DFT results

CaMg2NP in P4/mmm, no. 123 / DFT (r2SCAN) / directional harmonic mean hole mass ⟨1/mh*⟩⁻¹ 0.203 m_e
SrAu5 in F-43m, no. 216 / DFT (PBEsol) (remark: without LO-TO splitting) / highest phonon wavenumber at q = 0 (without LO–TO splitting) 210 cm^-1
MoFe3Si2 in P4/mmm, no. 123 / DFT (PBEsol) / K0 279 GPa
TiPt6Si4 in P-6m2, no. 187 / mBEEF / volume 14.5 Å³/atom
Y4ZnAl in P4/mmm, no. 123 / PET-OMat-S (machine-learned potential) / frequency of the lowest Γ-point optical mode (negative values denote imaginary frequencies) 67.86 cm^-1
Tl2CdGeS4 in I-42m, no. 121 / PET-MAD-S 1.6 (machine-learned potential) / shear modulus (VRH average) 11.64 GPa / Young's modulus (Voigt–Reuss–Hill average) 30.99 GPa / elastic stiffness coefficient c11 48.71 GPa / elastic stiffness coefficient c12 15.49 GPa / elastic stiffness coefficient c13 16.58 GPa / elastic stiffness coefficient c33 89.84 GPa
ordered MgSi0.5Ge0.5As2 in I-4, no. 82 / DFT (PBEsol) / directional harmonic mean hole mass ⟨1/mh*⟩⁻¹ 0.198 m_e / shear modulus (VRH average) 25.88 GPa / Young's modulus (Voigt–Reuss–Hill average) 67.78 GPa / elastic stiffness coefficient c11 92.15 GPa / elastic stiffness coefficient c12 44.38 GPa
Cu2O in Pn-3m / r²SCAN0 / computed bandgap 2.98 eV [expt.: band gap 2.06 eV (cuprite)]
Mg3ZnSi2 in Pn-3m / hybrid DFT (HSE06) / K0 60 GPa
MgZnO2 in P63mc, at 3 GPa / hybrid DFT (HSE06) / computed bandgap 3.49 eV [expt.: Mg0.5Zn0.5O (alloy): band gap 4.5 eV (film)]
Sr3VAsO8 in R3m, no. 160 / hybrid DFT (HSE06) / computed bandgap 5.61 eV
YRu2AlSi in I4mm / DFT (PBEsol) / K0 142 GPa
Mo3Cu2 in I4/mmm, no. 139 / DFT (r2SCAN) / computed bandgap 0.00 eV
Y2MoAl3 in R-3m, on the lattice of Sc2MoAl3 / DFT (r2SCAN) / electron-phonon resistivity at 300 K 46.1 uOhm cm
Sr2Zn2In2CdGa3 in C2, no. 5 / PET-OMat-S (machine-learned potential) / K0 40 GPa
ordered Ga0.4In0.4Al0.2N in R-3m, no. 166 / DFT (PBEsol) / elastic stiffness coefficient c33 458.5 GPa / elastic stiffness coefficient c44 110.4 GPa / Poisson's ratio (Hill) 0.266 / longitudinal sound speed in the polycrystalline material 7.035 km/s / transverse wave speed cT in a polycrystalline solid 3.975 km/s / Debye temperature (elastic) 602.5 K
CuBrCl in P2_1/m, no. 11 / rVV10 / density 4.179 g/cm³ / avg. NN distance rNN 2.355 angstrom / a-axis length 6.656 angstrom / lattice constant b 3.423 angstrom / c 6.985 angstrom / β (conventional cell) 116.7 °
NaRhGa in P4/nmm / hybrid DFT (HSE06) / computed bandgap 0.00 eV
Hf2TiCN2 in I4/mmm, no. 139, lattice fixed to that of Hf2ZrCN2 / DFT (PBEsol) / density of states within about 0.2 eV of the Fermi energy 0.294 states/eV per atom / unscreened plasma energy averaged over polarisation directions 5.888 eV / Drude ħω_p (ab-plane component) 6.727 eV / ωp ∥ c 3.673 eV / (ρλ)_avg over directions 10.67 10⁻¹⁶ Ω m² / in-plane ρ0 × λ (⊥ c) 8.513 10⁻¹⁶ Ω m²
Mn3PtN in P-4m2, no. 115 / DFT (PBEsol) / volume 11.3 Å³/atom [expt.: Mn3PtN (Pm-3m): volume 12.53 Å³/atom (diffraction)]
ordered Mg0.4Cd0.6Se0.2Te0.8 in R3m, no. 160, biaxial ε∥ = +1.6%, (10-10) plane / DFT (r2SCAN) (remark: without LO-TO splitting) / highest phonon wavenumber at q = 0 (without LO–TO splitting) 294 cm^-1
MnPtNi4 in Cmmm, no. 65, under uniaxial strain of -0.75% in the [100] direction / DFT (r2SCAN) / frequency of the lowest Γ-point optical mode (negative values denote imaginary frequencies) 133.4 cm^-1
ordered Ba0.5Ca0.5BiO2I in Amm2, no. 38, biaxial ε∥ = +3%, (001) plane / DFT (r2SCAN) / a-axis length 5.945 angstrom / lattice constant b 6.063 angstrom / c 13.51 angstrom / density 6.226 g/cm³ / avg. NN distance rNN 2.571 angstrom / shortest Bi nearest-neighbour distance 2.227 angstrom
ordered Mg0.5Hg0.5S in P-4m2, no. 115, under uniaxial strain of -2% in the [100] direction / DFT (PBEsol) / frequency of the lowest Γ-point optical mode (negative values denote imaginary frequencies) 48.30 cm^-1
ordered YP0.75Sb0.25 in Cmmm, no. 65 / DFT (r2SCAN) / volume 24.6 Å³/atom
MgAg2GeTe4 in I-42m, no. 121 / TM / formation energy -0.16 eV per atom
ordered PbSe0.75S0.25 in Cm, no. 8 / DFT (PBEsol) (remark: doubtful) / me* 0.27 m_e
Al4P3As in R3m / DFT (PBEsol) / directional harmonic mean hole mass ⟨1/mh*⟩⁻¹ 0.339 m_e / shear modulus (VRH average) 44.14 GPa / Young's modulus (Voigt–Reuss–Hill average) 112.5 GPa / elastic stiffness coefficient c11 150.6 GPa / elastic stiffness coefficient c12 53.89 GPa
Hg2Zn4S3Se3 in P3m1, no. 156, under uniaxial strain of +2% in the [0001] direction / DFT (LDA) / volume 22.1 Å³/atom
As3P in P-3m1, no. 164 / HSE06+D3(BJ) / density of states within about 0.4 eV of the Fermi energy 0.129 states/eV per atom / max. Γ phonon freq. (computed cell) 390.3 cm^-1 / alloy formation energy referenced to the P-3m1 phases of phosphorus and arsenic 18.83 meV per atom
rutile SnO2 in P42/mnm / PET-MAD-S 1.6 (machine-learned potential) (remark: without LO-TO splitting) / highest phonon wavenumber at q = 0 (without LO–TO splitting) 760 cm^-1 [expt.: highest zone-centre phonon 779.5 cm⁻¹ (rutile, powder, 80 K, Raman spectroscopy)]
NaSr2SbO in P4/mmm, no. 123 / TASK / me* 0.25 m_e